Calculated properties

Formula & Symmetry & lab value & Theory & Remark & Result \\
\hline
AuK$_{5}$O$_{2}$Br$_{2}$ & Pbam & - & r2SCAN+rVV10 & - & hole mass (along c) 4.2 m_e; hole mass (along a) 5.2 m_e; hole mass (along b) 15 m_e \\
VTiAc$_{2}$S$_{6}$ & P2$_{1}$/c & - & r²SCAN & - & largest spin moment within a sphere 2.16 μB; mean spin splitting in the top 1 eV of filled states 0.020 eV; mean spin splitting in the bottom 1 eV of empty states 0.019 eV; best other order less best altermagnet 8.4 meV per magnetic atom \\
TmPtSi & Pnma & - & r²SCAN & - & colour CIELAB (L*) 72; colour CIELAB (a*) -1; colour CIELAB (b*) 5; colour CIELAB (C*) 5 \\
Ag2CoSn3Se8 & R-3m & - & r²SCAN & - & sizes of spin moments (with spin-orbit coupling, Co) 1.25 μB; net spin moment (with spin-orbit coupling) 0.98 μB per formula unit \\
rhombohedral intermetallic Rb$_{2}$KAu$_{3}$Bi$_{2}$ & R$\bar{3}$m, no. 166 & - & HSE06 & - & calculated least direct gap 1.65 eV; calculated band gap with spin-orbit coupling 1.16 eV; calculated least direct gap with spin-orbit coupling 1.29 eV \\
SnGa$_{4}$Zn$_{4}$ & C2/m & - & r²SCAN & - & mean Bader basin volume (Zn) 15.6 Å³; mean Bader basin volume (Ga) 18.1 Å³; mean Bader basin volume (Sn) 24.3 Å³ \\
Pd$_{3}$Ca$_{2}$Ge$_{4}$Si & P$\bar{4}$m2 & - & r²SCAN & - & states at the Fermi level 0.36 per eV per atom \\
Sn$_{4}$AuAs$_{2}$ & P$\bar{1}$ & - & r2SCAN+rVV10 & - & electrons per atom (filled shells, Au 5d) 9.6; band centre from the Fermi level (filled shells, Au 5d) -5.13 eV; electrons per atom (filled shells, Sn 5s) 1.6; band centre from the Fermi level (filled shells, Sn 5s) -6.85 eV; electrons per atom (filled shells, Sn 5p) 2.3; band centre from the Fermi level (filled shells, Sn 5p) -3.56 eV \\
AuRhTa$_{2}$ & P4/mmm & - & r²SCAN & - & electrons per atom (filled shells, Ta 5d) 4.0; band centre from the Fermi level (filled shells, Ta 5d) -2.46 eV; electrons per atom (filled shells, Rh 4d) 8.1; band centre from the Fermi level (filled shells, Rh 4d) -3.26 eV; electrons per atom (filled shells, Au 5d) 9.5; band centre from the Fermi level (filled shells, Au 5d) -5.52 eV \\
Sr2CoPdO6 & P-1 & - & r2SCAN+U & - & mean Bader charge (Sr) 1.63 e; mean Bader charge (Co) 1.75 e; mean Bader charge (Pd) 1.56 e; mean Bader charge (O) -1.10 e \\
C$_{30}$H$_{36}$Cl$_{4}$Mn$_{2}$N$_{6}$ & P$\bar{1}$ & - & r2SCAN+rVV10 & - & other spins edge below the valence band top 1.92 eV; other spins edge above the conduction band bottom 0.08 eV \\
In2PaNbO8 & Cmmm & - & r²SCAN & - & nearest neighbours (Nb–O) 1.98 Å; nearest neighbours (Pa–O) 2.10 Å; nearest neighbours (In–O) 2.15 Å \\
ZnPt$_{4}$Rh$_{5}$ & Pmmm & - & r²SCAN & - & nearest neighbours (Rh–Rh) 2.63 Å; nearest neighbours (Pt–Zn) 2.67 Å; nearest neighbours (Rh–Pt) 2.71 Å \\
MnFeNiSn & F-43m & MnFeNiSn (alloy, disordered quaternary Heusler, F-43m): saturation moment per atom 1.045 μB (magnetisation) & r²SCAN & - & magnetisation 0.99 T; spin polarisation at Fermi level 41 % \\
FeCO$_{5}$ & P1 & - & r2SCAN+U+rVV10 & - & energy above hull 165 meV/atom; density 3.29 g/cm³ \\
RuSrGe$_{3}$ & P6$_{3}$/mmc & - & r²SCAN & - & field gradient Vzz (Sr) 3.09 ×10²¹ V/m²; field gradient's asymmetry (Sr) 0.00; quadrupole coupling size (Sr) 22.8 MHz; highest NQR line (Sr) 3.80 MHz; field gradient Vzz (Ru) 4.54 ×10²¹ V/m²; field gradient's asymmetry (Ru) 0.00 \\
TlRuH2F8 & C2/m & - & HSE06 & - & calculated least direct gap 2.70 eV \\
MnYbSi$_{2}$O$_{7}$ & C2 & - & HSE06 & - & calculated band gap 2.59 eV \\
AuAgBa$_{2}$ & Amm2 & - & r²SCAN & - & permittivity at 633 nm (ε1) -3.6; permittivity at 633 nm (ε2) 7.7 \\
Sn$_{2}$NbTa$_{4}$ & R$\bar{3}$m & - & r²SCAN & - & resistivity times mean free path along worst axis 19.9 ×10⁻¹⁶ Ω m² \\
Zn$_{3}$PdCa$_{2}$Ge$_{4}$ & P$\bar{4}$m2 & - & r²SCAN & - & quadrupole coupling size (Pd) 5.80 MHz; highest NQR line (Pd) 1.74 MHz \\
UMg$_{2}$K$_{3}$Se$_{6}$ & C2/m & - & r2SCAN+rVV10 & - & calculated band gap 1.48 eV \\
Sn$_{3}$Au$_{3}$Sb & P2$_{1}$/m & - & r²SCAN & - & states at Fermi level with spin-orbit coupling 0.37 per eV per atom \\
Mn$_{2}$SrBaO$_{5}$ & P4/mmm & - & r²SCAN & - & Neel temperature 262 K; mean field temperature 493 K; Curie Weiss temperature -529 K; magnon bandwidth 71 meV; fastest magnon speed 28 km/s \\
RaC$_{2}$O$_{4}$·H$_{2}$O & C2/m & - & r²SCAN & - & volume 12.5 Å³/atom \\
WGdSr$_{2}$O$_{6}$ & C2/m & - & r2SCAN+U shifted to the HSE06 gap & - & refractive index at 589 nm (at 9° from a) 2.19; refractive index at 589 nm (at 17° from b) 2.24; refractive index at 589 nm (at 32° from c) 2.27 \\
ScAc$_{2}$Tl$_{3}$Se$_{6}$ & C2/m & - & r2SCAN+rVV10 & - & field gradient Vzz (Sc) 1.03 ×10²¹ V/m²; field gradient's asymmetry (Sc) 0.22; quadrupole coupling size (Sc) 5.50 MHz; highest NQR line (Sc) 1.17 MHz; field gradient Vzz (Ac) 11.9 ×10²¹ V/m²; field gradient's asymmetry (Ac) 0.29 \\
Fr2NaCmF6 & Fm-3m & - & r²SCAN & - & net moment 7 μB per formula unit; magnetisation 0.41 T \\
CdCuNaF$_{6}$ & P$\bar{3}$1c & - & HSE06 & - & calculated band gap 4.00 eV \\
PdCo$_{2}$Br$_{6}$ & C2/c & - & r2SCAN+U+rVV10 & - & electrons per atom (filled shells, Co 3d) 7.3; band centre from the valence band top (filled shells, Co 3d) -4.13 eV; electrons per atom (filled shells, Pd 4d) 8.9; band centre from the valence band top (filled shells, Pd 4d) -1.90 eV; electrons per atom (filled shells, Br 4p) 5.4; band centre from the valence band top (filled shells, Br 4p) -2.68 eV \\
Sc$_{2}$Sr$_{2}$Si$_{2}$O & I4/mmm & - & r²SCAN & metallic, and in good metals electrons carry most of the heat & bulk over shear modulus 1.28; longitudinal sound speed 5.98 km/s; transverse sound speed 3.70 km/s; mean sound speed 4.08 km/s; Debye temperature 431 K; minimum lattice thermal conductivity 0.94 W/(m K) \\
Pb$_{2}$CaAs$_{2}$O$_{6}$ & C2/m & - & r2SCAN + spin-orbit coupling & - & valence spin splitting 0.00 meV; valence spin splitting coefficient α 0.00 eV Å; conduction spin splitting 0.00 meV; conduction spin splitting coefficient α 0.00 eV Å \\